Computed values

- InSn3 (space group Fm-3m): WC electronic DOS in a window of about ±0.2 eV centered on the Fermi energy 0.580 states/eV per atom, mean magnitude of the group velocity on the Fermi surface 10.71 10⁵ m/s
- ordered Ge0.25Si0.75 (space group P3m1), at 2 GPa: DFT (PBE) electron effective mass m* 0.28 m_e
- ordered Sn0.3Si0.7 (space group I-4m2): DFT-LDA electronic DOS in a window of about ±0.2 eV centered on the Fermi energy 0.140 states/eV per atom
- rutile ZnF2 (space group P42/mnm): HSE06@PBE calculated VBM–CBM gap 5.94 eV; vs lab value: band gap 7.0 eV
- ordered W0.5Mo0.5Se2 (space group Pmma), +1% biaxial strain in the (001) plane: PBE+D3(BJ) lattice parameter a 12.89 angstrom, length of lattice vector b 3.312 angstrom, unit-cell parameter c 5.665 angstrom, calculated density 8.183 g/cm³, mean NN distance 2.528 angstrom, minimum first-shell coordination distance d_min of Mo 2.530 angstrom
- ScInN2 (space group R-3m): PET-OMAD-S+D3(BJ) (machine-learned potential) (remark: without LO-TO splitting) highest optical phonon frequency at Γ 591 cm^-1
- CsCl-type LiPd (space group Pm-3m): DFT (PBE) electronic DOS in a window of about ±0.2 eV centered on the Fermi energy 0.361 states/eV per atom, mean magnitude of the group velocity on the Fermi surface 7.157 10⁵ m/s
- Cu2O (space group Pn-3m): DFT-LDA volume 12.1 Å³ per atom; vs lab value: volume 12.97 Å³/atom (diffraction)
- HfV3Si8 (space group Amm2), -0.75% uniaxial strain along [001]: DFT (PBEsol) electronic DOS in a window of about ±0.4 eV centered on the Fermi energy 0.530 states/eV per atom, strain-induced change in total energy 0.276 meV atom⁻¹, uniaxial normal stress (compression negative) -0.768 GPa
- Ge6SiC3 (space group R3m): rev-vdW-DF2 electronic DOS in a window of about ±0.2 eV centered on the Fermi energy 0.310 states/eV per atom
- Cs2Tl2I3Cl3 (space group R3m): DFT (PBE) calculated VBM–CBM gap 0.57 eV
- SbNbSe4 (space group Cmmm), on the lattice of SbNbS4: DFT-LDA mean NN distance 2.464 angstrom, ⟨dNN⟩ (Se site, 3-fold coordination) 2.522 angstrom
- MoO2Br2, sheet, +0.5% biaxial strain in its plane: DFT (PBEsol) E_vac − E_VBM 6.98 eV
- Pb2TiNbSe6 (space group P-3m1): DFT (PBEsol) calculated VBM–CBM gap 0.00 eV
- Ti2NbW3Al10 (space group P4mm), +3% biaxial strain in the (110) plane: DFT-LDA electronic DOS in a window of about ±0.4 eV centered on the Fermi energy 0.529 states/eV per atom, strain-induced change in total energy 28.05 meV atom⁻¹, average of the two in-plane principal stresses (tension taken as positive) 9.560 GPa
- Y4AlN5 (space group I4/mmm), on the lattice of Sc4AlN5: DFT (PBEsol) lowest optical phonon frequency at Γ (imaginary shown as negative) -226.9 cm^-1
- InBPAs (space group P3m1): PET-OMAD-S (machine-learned potential) lowest optical phonon frequency at Γ (imaginary shown as negative) -25.29 cm^-1
- Au4CuAl5 (space group P-6m2): MACE-MPA-0 (machine-learned potential) (remark: doubtful: it relaxed to a cell whose proportions differ from the given one's by over 8%) volume 16.9 Å³ per atom
- Mo2SSe2Te (space group P3m1), +1.5% biaxial strain in the (0001) plane, other dimensions held: WC mh* (harmonic average over directions) 0.857 m_e
- SnNbH4 (space group R-3m): PET-OMat-S (machine-learned potential) (remark: without LO-TO splitting) highest optical phonon frequency at Γ 1577 cm^-1
- cubic CsO4Cl, +1.6% biaxial strain in the (001) plane: DFT (PBE) strain-induced change in total energy 0.152 meV atom⁻¹, average of the two in-plane principal stresses (tension taken as positive) 0.319 GPa
- PbSnPAs (space group R3m), on the lattice of PbSnPSb: PBE+D3(BJ) (remark: without LO-TO splitting) highest optical phonon frequency at Γ 344 cm^-1
- KHF2 (potassium acid fluoride) (space group I4/mcm), -2.4% biaxial strain in the (110) plane: HSE06@PBE calculated Eg^dir 9.909 eV
- Sr2PbSnO6 (space group C2/m): DFT (PBE) (remark: doubtful) mh* (harmonic average over directions) 1.972 m_e